Compound & Space group & measured & Functional & Calculated band gap [eV] \\
\hline
LiCuAl2Se4 & I-4, #82 & - & DD-r²SCANH with spin-orbit coupling & 3.48 \\
Ag4ScSn3Te8 & R-3m, #166 & - & r2SCAN meta-GGA & 0.00 \\
Cs6As2Se7 & P-1, #2 & - & HSE06+D3 & 1.77 \\
InNbWO6 & Ima2 & - & r²SCAN+U & 2.48 \\
InGa3N4 & I-42m & InGa3N4 (alloy, P63mc): band gap 2.55 eV (film, 105 nm, 295 K, optical transmission) & DD-r²SCANH with spin-orbit coupling & 2.51 \\
SnIrBr5 & P2_1, #4 & - & HSE06 hybrid DFT & 2.93 \\
PdGe & Cmcm & - & r2SCAN meta-GGA & 0.00 \\
Cs4Rb2C32Te9 & Pmm2, #25 & - & r²SCAN+rVV10 & 0.00 \\
Hf7Pt8Sn4Sb4 & I-4m2 & - & HSE06 hybrid DFT & 1.29 \\
In3AsSe3 & Pm, #6 & - & HSE06 hybrid DFT & 1.07 \\
MgAl2GeN4 & Cmmm, #65 & - & HSEsol & 4.41 \\
MgGaAlTe2Se2 & C2, #5 & - & r²SCAN+rVV10 & 2.16 \\
Fe2Pd & Fd-3m, #227 & - & r2SCAN meta-GGA & 0.00 \\
Ba(PF6)2 & P-421m & - & HSE06+D3 & 10.35 \\
ScWN3 & R3c, #161 & - & G0W0 with spin-orbit coupling & 2.20 \\
Li2MgCl4 & Fd-3m, #227 & - & HSE06 hybrid DFT & 6.88 \\
KMnO4 & Pnma, #62 & - & r²SCAN+U+rVV10 & 2.20 \\
Th3SnO7 & P4/nmm, #129 & - & DD-r²SCANH with spin-orbit coupling & 3.40 \\
PdIrO4 & P2/m, #10 & - & r2SCAN meta-GGA & 0.00 \\
Ba2Ge5Si3O18 & P-6, #174 & - & DD-r²SCANH with spin-orbit coupling & 7.25 \\
V2O5 & C2/m, #12 & V2O5 (orthorhombic layered (Pmmn)): optical gap 2.38 eV (optical reflectance) & HSE06 hybrid DFT & 3.16 \\
AlNbO3 & P2_1, #4 & - & HSE06 hybrid DFT & 2.39 \\
YMg2Au & Cmcm, #63 & - & HSE06 hybrid DFT & 0.00 \\
CaMgCl4 & P2/m & - & HSE06 hybrid DFT & 6.26 \\